Computed values

PET-OMat-S (machine-learned potential) gives Pt4TaHf (Pmmm) a bulk modulus B0 of 215 GPa. PBEsol gives Be2Cd2HgS5 (R3m) a Debye characteristic temperature from elastic data of 260.9 K. MACE-MPA-0 (machine-learned potential) gives Au2HfMgSi2 (P-6m2) a frequency of the lowest Γ-point optical mode (negative values denote imaginary frequencies) of 74.95 cm-1. r2SCAN0 gives β-BeO (uniaxially strained by -1% along [001]) a calculated minimum direct band gap of 10.43 eV. Experimentally, unstrained BeO (P63mc) has a band gap of 10.6 eV. PBEsol+U+D3(BJ)-ATM gives sphalerite (ZnS) (uniaxially strained by -2% along [001]) (remark: without LO-TO splitting) an ω_max(Γ) of 298 cm-1. When unstrained ZnS (F-43m) is measured, the highest zone-centre phonon is 277 cm⁻¹ (Raman scattering at room temperature). r²SCAN gives AlRu2Si (Fm-3m) (uniaxially strained by +1% along [110]) a cell volume per atom of 12.7 Å³/atom. r²SCAN predicts that Pd2InF8 (C2/m) (-0.5% uniaxial strain along [010]) has a frequency of the lowest Γ-point optical mode (negative values denote imaginary frequencies) of 67.07 cm-1. PBEsol predicts that Sn2CdPb3Te6 (Amm2) has a cell volume per atom of 31.7 Å³/atom. r²SCAN gives ZnMgO2 (P4/nmm) (external pressure of 4.5 GPa) a cell volume per atom of 9.3 Å³/atom. r²SCAN gives Be5Hg3S5Se3 (P3m1) a ΔHf of -0.64 eV per atom. optB88-vdW gives LaBrI2 (Cmcm) a Hill shear modulus of 9.89 GPa, a Hill-averaged Young's modulus of 25.64 GPa and a Poisson's ratio from the Hill-averaged bulk and shear moduli of 0.296. SCAN predicts that TlAuMg4 (I422) has a cell volume per atom of 21.5 Å³/atom. HSE06 gives InAl4P5 (Imm2) a calculated minimum direct band gap of 2.104 eV and a mh* (harmonic average over directions) of 0.452 m₀. r2SCAN+rVV10 predicts that Mn3Te4 (R-3m) has a net magnetic moment μ of 1.86 μB per atom. SevenNet-l3i5 (machine-learned potential) gives Mn4BeSe2Te3 (Cm) (at the lattice parameters of BeCd4Se2Te3) a frequency of the lowest Γ-point optical mode (negative values denote imaginary frequencies) of 42.29 cm-1. r²SCAN gives Mg4TeS3 (Cm) a cell volume per atom of 25.1 Å³/atom. r2SCAN+D3(BJ)-ATM gives Sr2RaSe3 (P-3m1) an electron band mass of 0.41 m₀. PET-OMAD-S (machine-learned potential) predicts that Te (R-3) (at 1.5 GPa) (remark: without LO-TO splitting) has an ω_max(Γ) of 130 cm-1. When Te (hexagonal (trigonal) tellurium, P3121) at ambient pressure is measured, the highest zone-centre phonon is 141.1 cm⁻¹ (Raman). PET-MAD-S 1.6 (machine-learned potential) predicts that CdZn3TeS3 (Amm2) has a ΔHf of -0.77 eV per atom. r2SCAN+rVV10 gives In2CaCl4 (C2/m) an electron band mass of 0.63 m₀. r²SCAN predicts that ScLu2Li3Te6 (P-31m) has an electron band mass of 0.56 m₀. rVV10 gives ZrScP (P4/nmm) a DOS within ~0.2 eV of EF of 0.921 states/eV per atom. r2SCAN-L predicts that Ag5Y (F-43m) has a DOS within ~0.2 eV of EF of 0.595 states/eV per atom. r2SCAN+rVV10 gives NiCoRuW (Pmmm) (+1% (001) biaxial strain) a net magnetic moment μ of 0.29 μB per atom. LDA gives stannite-type ZnCu2GeSe4 (uniaxially strained by -2.4% along [100]) a frequency of the lowest Γ-point optical mode (negative values denote imaginary frequencies) of 61.33 cm-1. LDA gives CdAgKS2 (P2/c) a cell volume per atom of 24.2 Å³/atom. rev-vdW-DF2 gives ZnMg3Na2Rb2As4 (Fmm2) (remark: doubtful: it includes the strain energy of another functional's geometry) an energy relative to the composition-weighted average of RbNaMg2As2 and RbNaZn2As2 in their P4mm forms of 0.638 meV per atom. vdW-DF-cx gives AgIrCa2C (P4/mmm) a calculated energy gap of 0.00 eV. PBEsol predicts that Mo2ZrSi6 (C222) has a bulk modulus B0 of 187 GPa. PBEsol predicts that TiAu2Al (Fm-3m) (on the lattice of TiAu2In) has a ⟨vF⟩ of 3.934 10⁵ m/s. HSE06 predicts that ZrHfNbN3 (P3m1) (-2.25% biaxial strain in the (0001) plane, other dimensions held) (remark: without LO-TO splitting) has an ω_max(Γ) of 593 cm-1. PBEsol gives ZnAg2Ba (R-3m) a ΔHf of -0.20 eV per atom.